1. Pt4S2Se3Te3 (P3m1): TPSS mean density of states in a window of roughly ±0.4 eV centred on E$_{F}$ 0.323 states/eV per atom
2. ordered CdSe$_{0.75}$S$_{0.25}$ (Pm$\bar{3}$m), Cd-site In (next to 6 Se), 12.5% In doping: r2SCAN (remark: doubtful) mean density of states in a window of roughly ±0.4 eV centred on E$_{F}$ 0.088 states/eV per atom
3. rutile RhO$_{2}$: LDA (VWN) mean density of states in a window of roughly ±0.4 eV centred on E$_{F}$ 0.571 states/eV per atom
4. TiTaNbC$_{3}$ (P3m1), C-site P (next to 3 Ta and 3 Ti), 8.33% P doping: PBE mean density of states in a window of roughly ±0.4 eV centred on E$_{F}$ 0.336 states/eV per atom
5. PdRuSi (P$\bar{6}$2m): PBE mean density of states in a window of roughly ±0.4 eV centred on E$_{F}$ 0.787 states/eV per atom, spin polarisation of the electronic states near the Fermi level -2.73 %, max. atomic spin moment m$_{s}$ 0.285 Bohr magnetons
6. hexagonal NbSi$_{2}$: PBEsol mean density of states in a window of roughly ±0.4 eV centred on E$_{F}$ 0.320 states/eV per atom
7. Ti5Al2C3 (R-3m), neutral O interstitial, 40-atom cell: PBE mean density of states in a window of roughly ±0.4 eV centred on E$_{F}$ 0.328 states/eV per atom
8. NaPb3 (Pm-3m), In substituting for Pb, 16.7% In: PBEsol+SOC mean density of states in a window of roughly ±0.4 eV centred on E$_{F}$ 0.444 states/eV per atom
9. TaNbN2 (Pmm2), C substituting for N (next to 4 Nb and 2 Ta), 1 in 16: PW91 (remark: doubtful: the average over energy may be far from the value at the Fermi level itself, and can even change the other way) mean density of states in a window of roughly ±0.4 eV centred on E$_{F}$ 0.172 states/eV per atom
10. ordered Mg$_{0.5}$Cd$_{0.5}$Se$_{0.25}$Te$_{0.75}$ (Pmmm), neutral missing Se atom, supercell size: 32 atoms: r2SCAN mean density of states in a window of roughly ±0.4 eV centred on E$_{F}$ 0.103 states/eV per atom
11. rock-salt HfN: r2SCAN mean density of states in a window of roughly ±0.4 eV centred on E$_{F}$ 0.292 states/eV per atom, G$_{H}$ 167.5 GPa, E$_{VRH}$ 419.9 GPa, elastic modulus C$_{11}$ 621.0 GPa, elastic modulus C$_{12}$ 115.2 GPa, elastic modulus C$_{44}$ 126.4 GPa; vs measured: shear modulus = 202 GPa (cubic), Young's modulus = 530 GPa (fcc), C11 = 679 GPa (295 K, neutron scattering), C12 = 119 GPa (rock salt), C44 = 150 GPa (295 K, neutron scattering)
12. PdSe$_{2}$ (Pbca), neutral Pd on the Se site, supercell size: 24 atoms: optB88-vdW mean density of states in a window of roughly ±0.4 eV centred on E$_{F}$ 0.576 states/eV per atom
13. orthorhombic TiNiSi (Pnma): PBE mean density of states in a window of roughly ±0.4 eV centred on E$_{F}$ 0.527 states/eV per atom
14. HfWO$_{4}$ (Cmmm), W-site Sb, 12.5% Sb doping, -1% biaxial strain in the (001) plane ({001} in the parent tetragonal cell): PBE mean density of states in a window of roughly ±0.4 eV centred on E$_{F}$ 0.525 states/eV per atom
15. Hf$_{4}$CN$_{3}$ (Pm$\bar{3}$m), neutral N on the C site, supercell size: 32 atoms: PBE mean density of states in a window of roughly ±0.4 eV centred on E$_{F}$ 0.292 states/eV per atom
16. YCu$_{4}$Al$_{8}$ (Immm), neutral missing Cu atom, supercell size: 26 atoms: SCAN mean density of states in a window of roughly ±0.4 eV centred on E$_{F}$ 0.264 states/eV per atom
17. hexagonal diamond Sn (P6$_{3}$/mmc), As at a substitutional site, 25% As doping: LAK (remark: doubtful) mean density of states in a window of roughly ±0.4 eV centred on E$_{F}$ 0.325 states/eV per atom
18. Mo$_{2}$CB (R$\bar{3}$m): r2SCAN mean density of states in a window of roughly ±0.4 eV centred on E$_{F}$ 0.383 states/eV per atom
19. YTiGe (P4/nmm): PBEsol mean density of states in a window of roughly ±0.4 eV centred on E$_{F}$ 1.054 states/eV per atom
20. NbWMo$_{2}$Se$_{8}$ (Pmm2), Se-site As (site 1 of 4), 1 out of 16: r2SCAN mean density of states in a window of roughly ±0.4 eV centred on E$_{F}$ 0.283 states/eV per atom
21. CSi3 (P-4m2), Co substituting for Si (next to 4 Si), 1 in 24: r2SCAN mean density of states in a window of roughly ±0.4 eV centred on E$_{F}$ 0.194 states/eV per atom
22. HfZrCN (R3m), Sn substituting for Zr, 1 in 7: PBEsol mean density of states in a window of roughly ±0.4 eV centred on E$_{F}$ 0.249 states/eV per atom
23. TaSnS4, Bi substituting for Ta in a sheet, 1 in 6: PBEsol mean density of states in a window of roughly ±0.4 eV centred on E$_{F}$ 0.253 states/eV per atom
24. LiAgBi2O6 (R3): r2SCAN mean density of states in a window of roughly ±0.4 eV centred on E$_{F}$ 0.407 states/eV per atom
25. SbOBr3 (C2/m), neutral Br vacancy (site 2 of 3), 30-atom cell: LDA mean density of states in a window of roughly ±0.4 eV centred on E$_{F}$ 0.528 states/eV per atom
26. PtPd$_{5}$Si$_{3}$ (Amm2), neutral Pd on the Si site (next to 8 Pd and 1 Pt), supercell size: 36 atoms: PBEsol mean density of states in a window of roughly ±0.4 eV centred on E$_{F}$ 0.345 states/eV per atom
27. WSiC2 (R3m): PBE mean density of states in a window of roughly ±0.4 eV centred on E$_{F}$ 0.398 states/eV per atom
28. TiTaRu$_{2}$ (P4/mmm): r2SCAN (remark: doubtful) mean density of states in a window of roughly ±0.4 eV centred on E$_{F}$ 0.663 states/eV per atom
29. ordered Hf$_{0.25}$Zr$_{0.25}$Ti$_{0.5}$Si$_{2}$ (Cm), Ti-site vanadium, 1 out of 4: LDA mean density of states in a window of roughly ±0.4 eV centred on E$_{F}$ 0.362 states/eV per atom
30. Ti$_{2}$CN (P$\bar{3}$m1), neutral missing N atom (site 2 of 2), supercell size: 48 atoms: PBEsol mean density of states in a window of roughly ±0.4 eV centred on E$_{F}$ 0.296 states/eV per atom
31. ordered TiSi$_{0.75}$Ge$_{0.25}$ (P2/m), Ti-site Ta (site 1 of 2), 25% Ta doping: PBEsol mean density of states in a window of roughly ±0.4 eV centred on E$_{F}$ 0.588 states/eV per atom
32. Ta$_{3}$TiC$_{4}$ (C2/m), C-site S (next to 5 Ta and 1 Ti), 12.5% S doping: WC mean density of states in a window of roughly ±0.4 eV centred on E$_{F}$ 0.284 states/eV per atom